[PBEsol] LiKMoO4 in I-4: static relative permittivity = 5
[r2SCAN] Ni4NbWAl6 in C2/m: crystal density = 6.989 g/cc, mean distance to the closest neighbouring atom = 2.551 Å, cell parameter a = 7.671 Å, b lattice parameter = 7.133 Å, lattice parameter c = 6.155 Å, lattice angle β of the conventional cell = 108.2 deg
[SOGGA] Ba2SrIn2As3P in Cm: ΔH_mix relative to Ba2SrIn2As4 (C2/m) and Ba2SrIn2P4 (C2/m) = 4.038 meV per atom
[LDA] Pb6S5Se in C2/m: calculated Eg^dir = 0.273 eV
[HISS+SOC] Ag3Sb in Pmmn, +0.75% biaxial strain in the (010) plane: V/N = 20 Å3/atom [experimental value: unstrained Ag3Sb (Pmmn): volume 19.03 Å³/atom (diffraction)]
[r2SCAN] Au3C in R-3m: ΔHf = 0.8 eV per atom
[HSE06] Pt6CdAg3 in Pm, +2.25% biaxial strain in the (010) plane, other dimensions held: calculated E_gap = 0.0 eV
[rev-vdW-DF2] Mn2Al in Fmmm: D(E) averaged from about 0.4 eV below to about 0.4 eV above EF = 0.847 states/eV per atom
[r²SCAN+rVV10] Ca2Au2SeTeF2 in P4mm: V/N = 19 Å3/atom
[HSE06] SrAl2S4 in I422: V/N = 24 Å3/atom
[PBEsol] CsAu3S2 in P-3m1: ΔHf = -0.4 eV per atom
[PET-OMat-S (machine-learned potential)] rocksalt ZnO in Fm-3m, under uniaxial strain of +1% in the [001] direction, other dimensions fixed: lowest Γ-point phonon frequency excluding acoustic modes (imaginary reported as negative) = 178.8 cm⁻¹
[PBEsol] Pd2AgCu3 in P4/mmm: D(E) averaged from about 0.2 eV below to about 0.2 eV above EF = 0.249 states/eV per atom, Voigt–Reuss–Hill shear modulus = 47.03 GPa, Young's modulus E in the Hill approximation = 129.0 GPa, elastic stiffness constant C11 = 181.1 GPa, elastic stiffness constant C12 = 163.4 GPa, elastic stiffness constant C13 = 155.4 GPa
[r2SCAN] SrZrPt2Zn2 in P-3m1: bulk resistivity × MFP, c direction = 32.34 10⁻¹⁶ Ω m²
[PBEsol] Sr6AsN in C2/m, -3% uniaxial strain along [100], other dimensions held: lowest Γ-point phonon frequency excluding acoustic modes (imaginary reported as negative) = 51.30 cm⁻¹
[HSE06] CaHfIr2Al in I-4m2: ΔHf = -0.8 eV per atom